First-principles data

Within DFT-PBE, the V<sub>Ge</sub><sup>0</sup> defect (site 2 of 2) in SiGe<sub>2</sub>N<sub>4</sub> [P2<sub>1</sub>/m, monoclinic] (28-atom cell) is found to have a calculated widest DOS gap near the Fermi level E<sub>F</sub> of 2.127 eV and a calculated E<sub>LUMO</sub> − E<sub>HOMO</sub> of 0.000 eV. Within HSE06@PBE, CsLiSO4 [P63] is found to have a calculated widest DOS gap near the Fermi level E<sub>F</sub> of 7.159 eV and a calculated E<sub>LUMO</sub> − E<sub>HOMO</sub> of 7.159 eV. Within PBE+D3(BJ), the Pb<sub>Si</sub><sup>0</sup> defect in PbSiC<sub>2</sub> [R3m, rhombohedral] (under -1% of biaxial strain in the (0001) plane (on the ordered crystal's own axes), 28-atom cell) is found to have a calculated widest DOS gap near the Fermi level E<sub>F</sub> of 0.642 eV and a calculated E<sub>LUMO</sub> − E<sub>HOMO</sub> of 0.642 eV. InGa<sub>5</sub>N<sub>6</sub> [P1, triclinic] was studied in DFT (LDA), where its calculated widest DOS gap near the Fermi level E<sub>F</sub> equals 1.189 eV and its calculated E<sub>LUMO</sub> − E<sub>HOMO</sub> equals 1.189 eV. The V<sub>S</sub><sup>0</sup> defect (site 3 of 7) in W<sub>4</sub>SeS<sub>7</sub> [Cm, monoclinic] (24-atom cell) was studied in PBE+D3(BJ), where its calculated widest DOS gap near the Fermi level E<sub>F</sub> equals 0.370 eV and its calculated E<sub>LUMO</sub> − E<sub>HOMO</sub> equals 0.370 eV. B substituting for Al in AlGa3N4 [P-43m] (1 in 4) was studied in SCAN, where its calculated widest DOS gap near the Fermi level E<sub>F</sub> equals 2.762 eV and its calculated E<sub>LUMO</sub> − E<sub>HOMO</sub> equals 2.762 eV. Experiment gives Al0.25Ga0.75N (alloy, amorphous) an optical gap of 4.1 eV (film, from transmission cutoff near 300 nm, UV-visible transmission). Within DFT-PBEsol, a neutral S interstitial in Cu2InGaS4 [I-4] (32-atom cell) is found to have a calculated widest DOS gap near the Fermi level E<sub>F</sub> of 0.341 eV and a calculated E<sub>LUMO</sub> − E<sub>HOMO</sub> of 0.341 eV. Y substituting for La in fergusonite LaNbO4 [C2/c] (1 in 4) was studied in DFT-PBE, where its calculated widest DOS gap near the Fermi level E<sub>F</sub> equals 4.004 eV and its calculated E<sub>LUMO</sub> − E<sub>HOMO</sub> equals 4.004 eV. Experiment gives undoped LaNbO4 (monoclinic fergusonite, C2/c) a band gap of 4.35 eV (powder, UV-vis diffuse reflectance). Within DFT-PBEsol, a neutral Si vacancy (site 2 of 2) in GeSi3O8 [C2] (24-atom cell) is found to have a calculated widest DOS gap near the Fermi level E<sub>F</sub> of 2.748 eV and a calculated E<sub>LUMO</sub> − E<sub>HOMO</sub> of 1.082 eV. Within DFT-HSE06, Ca<sub>2</sub>H<sub>2</sub>ClBr [P4mm, tetragonal] is found to have a calculated widest DOS gap near the Fermi level E<sub>F</sub> of 5.260 eV and a calculated E<sub>LUMO</sub> − E<sub>HOMO</sub> of 5.260 eV. A sheet of ZrSe2 was studied in DFT-r2SCAN, where its calculated widest DOS gap near the Fermi level E<sub>F</sub> equals 0.703 eV and its calculated E<sub>LUMO</sub> − E<sub>HOMO</sub> equals 0.703 eV. Within DFT-PBE, the V<sub>N</sub><sup>0</sup> defect (site 5 of 8) in Ge<sub>5</sub>SnN<sub>8</sub> [Pm, monoclinic] (28-atom cell) (remark: doubtful: the moment doesn't fit the electron count, so bands are partly filled on this k-mesh) is found to have a calculated widest DOS gap near the Fermi level E<sub>F</sub> of 0.547 eV and a calculated E<sub>LUMO</sub> − E<sub>HOMO</sub> of 0.000 eV. the indium gallium aluminum oxide InGaAl2O6 [R3] was studied in MS2, where its calculated widest DOS gap near the Fermi level E<sub>F</sub> equals 3.212 eV and its calculated E<sub>LUMO</sub> − E<sub>HOMO</sub> equals 3.212 eV. Within r²SCANh, the V<sub>Nb</sub><sup>0</sup> defect (site 2 of 2) in LaYNb<sub>2</sub>O<sub>8</sub> [C2, monoclinic] (24-atom cell) is found to have a calculated widest DOS gap near the Fermi level E<sub>F</sub> of 2.623 eV, a calculated E<sub>LUMO</sub> − E<sub>HOMO</sub> of 1.909 eV, a total spin moment per cell of 1 μB and a largest on-site spin moment of 0.324 μB. Within HSE06@PBE, the V<sub>S</sub><sup>0</sup> defect in lithium thioantimonite [R-3, rhombohedral] (28-atom cell) is found to have a calculated widest DOS gap near the Fermi level E<sub>F</sub> of 1.530 eV and a calculated E<sub>LUMO</sub> − E<sub>HOMO</sub> of 1.530 eV. Within DFT-HSE06, Hf2GeSiO8 [I-4m2] is found to have a calculated widest DOS gap near the Fermi level E<sub>F</sub> of 6.784 eV and a calculated E<sub>LUMO</sub> − E<sub>HOMO</sub> of 6.784 eV.